| Crystal | Symmetry | System | measured | Method | Result |
|---|---|---|---|---|---|
| thortveitite-type Mn2P2O7 | - | - | - | DFT (LDA) | spin contribution to the Mn magnetic moment 4.02 Bohr magnetons |
| ZnMn2As2 | No. 164 | r²SCAN-relaxed geometry | - | PBEsol with its own U and V | spin contribution to the Mn magnetic moment 4.26 Bohr magnetons |
| alpha-MoMnO4 | - | - | - | r2SCAN+rVV10 | spin contribution to the Mn magnetic moment 4.05 Bohr magnetons |
| spinel Fe2MnO4 | No. 227 | - | ordered moment 4.6 μB (spinel, powder, for Mn, 4.2 K, mean over tetrahedral A site, about 81% Mn, rest Fe, neutron diffraction), ordered moment 4.6 μB (spinel, for Fe, 4.2 K, octahedral B site, neutron diffraction) | rev-vdW-DF2 | spin contribution to the Mn magnetic moment 2.98 Bohr magnetons; spin contribution to the Fe magnetic moment 3.56 Bohr magnetons |
| Mn2BaAs2 | No. 139 | - | ordered moment 3.88 μB (for Mn, at 10 K, by neutron diffraction, on a powder) | HSEsol | spin contribution to the Mn magnetic moment 4.17 Bohr magnetons |
| spinel Mn2ZnO4 | - | - | - | rev-vdW-DF2 | spin contribution to the Mn magnetic moment 3.08 Bohr magnetons |
| FeB-type MnB | - | - | - | DFT (LDA) | spin contribution to the Mn magnetic moment 1.43 Bohr magnetons |
| Na2MnGe2Se6 | I4/mcm | - | - | B3LYP | spin contribution to the Mn magnetic moment 4.40 Bohr magnetons |
| Sn2Mn | No. 140 | - | ordered moment 2.36 μB (CuAl2 (C16) type, for Mn, 77 K, neutron diffraction) | B3LYP | spin contribution to the Mn magnetic moment 4.06 Bohr magnetons |
| MnB4 | No. 14 | - | - | DFT (r2SCAN) | spin contribution to the Mn magnetic moment 0.73 Bohr magnetons |
| pyrite-type MnSe2 | - | - | ordered moment 5 μB (cubic, for Mn, 4.2 K) | revTPSS | spin contribution to the Mn magnetic moment 4.08 Bohr magnetons |
| Mn2BaP2 | No. 139 | - | ordered moment 4.2 μB (for Mn, give or take 0.1, at a low temperature) | RPBE | spin contribution to the Mn magnetic moment 3.21 Bohr magnetons |